Calculations on VIr₂TeSe₅ (Cm, #8) with N12 yield a net spin moment of 0.2 μ_B/atom.
Calculations on Y substituting for Ba (14-fold site) in Ba4SrInAl5 (P-6m2) (1 in 12) with optB88-vdW (remark: doubtful: it includes the strain energy of another functional's geometry) yield an energy of substitution of 0.1 eV.
Measurements on PrAgSb2 (P4/nmm) find an ordered moment of 2.95 μB (for Pr, 1.4 K, neutron powder diffraction). With r²SCAN, we obtain for PrAgSb₂ (P4/nmm, #129) a density of states within about 0.2 eV of the Fermi energy of 0.325 states/eV per atom, a spin polarisation in the vicinity of the Fermi level of 28.03 % and a highest spin moment of any atom of 2.105 Bohr magnetons.
Calculations on ScPd₂Pb(110) surface (Fm3̄m, #225) (7.0 Å film) with GGA-PBEsol yield a specific surface energy of 1.1 J m-2.
Calculations on Y3Ge2 (P4/mbm) with SevenNet-l3i5 (machine-learned potential) yield an elastic stiffness c44 of 34.32 GPa, a VRH Poisson's ratio of 0.302, a vL (polycrystal) of 4.543 km/s, a transverse wave speed cT in a polycrystalline solid of 2.421 km/s and an elastic Debye temperature θD of 276.5 K.
Calculations on a 2D form of NbMoSe₄ (C2/m, #12) (1 layer) with HSE06+D3(BJ) yield a calculated VBM–CBM gap of 0.0 eV.
With r²SCAN, we obtain for a substitutional scandium impurity at the arsenic site in Ag₃AsO₄ (P4̄3n, #218) (1 in 4) a unit cell dimension a of 6.114 Å, an average bond length at the dopant site (4 nearest neighbors) of 1.986 Å and a change in cell volume per atom of -1.248 %.
Calculations on RhCo₃Ni₂Al₆(001) surface (C2/m, #12) (18.3 Å film) with GGA-PBEsol yield a density of states within about 0.2 eV of the Fermi energy of 0.571 states/eV per atom, a spin polarisation in the vicinity of the Fermi level of 2.94 % and a highest spin moment of any atom of 0.200 Bohr magnetons.
Calculations on a neutral scandium-on-zinc antisite in ScCoPdZn (F4̄3m, #216) (32-atom cell) with r²SCAN yield an average outward breathing displacement of the defect's nearest neighbours of 0.007 Å and a maximum displacement of a host atom from its unrelaxed position of 0.064 Å.
Calculations on Mg₃RuPd₂Sn₃(101̄0) surface (P6̄2m, #189) (19.7 Å film) with r²SCAN yield a specific surface energy of 1.1 J m-2.
Calculations on La₄AgPdNi₆As₈ (I4̄2m, #121) with MACE-MPA-0 (machine-learned potential) yield an isotropic shear modulus μ (Hill approximation) of 40.30 GPa, a Hill-averaged Young's modulus of 106.5 GPa, a maximum zone-centre vibrational frequency of the computational cell of 207.4 cm^-1, a La₂PdNi₃As₄–La₂AgNi₃As₄ mixing energy (P4̄m2 endmembers as reference) of 1.385 meV atom⁻¹, a VRH Poisson's ratio of 0.321 and a vL (polycrystal) of 4.406 km/s.
With mBEEF, we obtain for SrRhAs(001) surface (P2₁3, #198) (13.0 Å film) a calculated VBM–CBM gap of 0.0 eV.
Calculations on Y₃Sb₂Se(112̄0) surface (P3̄m1, #164) (6.4 Å film) with HISS+SOC yield an electron work function of 3.5 eV.
With GGA-PBEsol, we obtain for a substitutional tantalum impurity at the vanadium site (site 2 of 3) in V₃SnO₈ (P2, #3) (1 in 6) an energy of substitution of -1.5 eV.
Calculations on As substituting for C in TiSiC2 (P-4m2) (1 in 16) with r²SCAN yield a unit cell dimension a of 3.223 Å, a length of lattice vector c of 4.702 Å, an average bond length at the dopant site (4 nearest neighbors) of 2.362 Å and a change in cell volume per atom of 4.027 %.
With HISS+SOC, we obtain for a sheet of HfPt4S4Se6 (Cm) (1 layer) a VBM depth below vacuum of 6.1 eV.
Calculations on ordered MnFe₂Mg₀.₅Zn₀.₅N (I4/mmm, #139) with GGA-PBEsol yield a density of states within about 0.4 eV of the Fermi energy of 0.890 states/eV per atom, a spin polarisation in the vicinity of the Fermi level of -16.76 %, an isotropic shear modulus μ (Hill approximation) of 113.2 GPa, a Hill-averaged Young's modulus of 288.1 GPa, a maximum zone-centre vibrational frequency of the computational cell of 721.6 cm^-1 and a highest spin moment of any atom of 1.318 Bohr magnetons.
With PET-OMat-S (machine-learned potential), we obtain for the (100) surface of K2SnBr4 (C2/m) (12.4 Å film) a specific surface energy of 0.1 J m-2.
Calculations on Pt₈CuAg (P4/m, #83) with GGA-PBEsol yield a calculated VBM–CBM gap of 0.0 eV.
As measured, Cu3Nb2O8 (P-1) has an ordered moment of 0.89 μB (triclinic, polar helicoidal magnetic phase, powder, for Cu, 1.6 K). With r²SCAN, we obtain for Cu3Nb2O8 (P-1) (remark: not the ground state) a highest spin moment of any atom of 0.681 Bohr magnetons.
Calculations on ordered ZrHf₂Se₀.₅S₀.₅ (Amm2, #38) with r²SCAN yield a transverse wave speed cT in a polycrystalline solid of 2.388 km/s and an elastic Debye temperature θD of 294.1 K.
Calculations on CoAu₂AgIn(112̄0) surface (P3m1, #156) (8.7 Å film) with HISS (remark: doubtful: it includes the strain energy of another functional's geometry) yield a specific surface energy of 0.9 J m-2.
With PET-MAD-S 1.6 (machine-learned potential), we obtain for WMoGe2Si2 (Amm2) a formation energy of -0.2 eV/atom.
With LDA, we obtain for a neutral Ga-on-Ag antisite in AgInGa2 (P4/mmm) (32-atom cell) a density of states within about 0.4 eV of the Fermi energy of 0.369 states/eV per atom.
Calculations on ordered Cs₂MgPbAs₁.₅P₀.₅ (Fmm2, #42) with WC yield a density of states within about 0.4 eV of the Fermi energy of 0.213 states/eV per atom.
Calculations on Rb₂MgCl₂Br₂(100) surface (I4/mmm, #139) (12.5 Å film) with SCAN (remark: doubtful: it includes the strain energy of another functional's geometry) yield a specific surface energy of 0.2 J m-2.
With r²SCAN, we obtain for SrTcO₃(100) surface (C2/m, #12) (12.2 Å film) an average distance from each atom to its closest neighbor of 1.996 Å, a separation of the film's two opposite outermost atomic planes of 9.889 Å and a minimum nearest-neighbour distance of 1.812 Å.
Calculations on a substitutional nickel impurity at the platinum site in Cu3Au-type PtCu₃ (1 in 8) with GGA-PBEsol yield a density of states within about 0.4 eV of the Fermi energy of 0.556 states/eV per atom.
Calculations on a 2D form of VSnS₄ (Pmn2₁, #31) (2 layers) with HSE06+D3(BJ) yield a highest spin moment of any atom of 1.219 Bohr magnetons.
Calculations on a neutral lithium-on-mercury antisite in Li₂HgBr₄ (I4̄2m, #121) (35-atom cell, from the pure elements) with r²SCAN yield a formation energy of -0.7 eV.
With r²SCAN, we obtain for the neutral palladium vacancy in Pt₂Pd₄B (Fddd, #70) (28-atom cell) a density of states within about 0.4 eV of the Fermi energy of 0.888 states/eV per atom.
With HSE, we obtain for KMgAgS2 (P2/c) a unit cell dimension a of 7.173 Å, a lattice parameter b of 5.972 Å and a length of lattice vector c of 6.404 Å.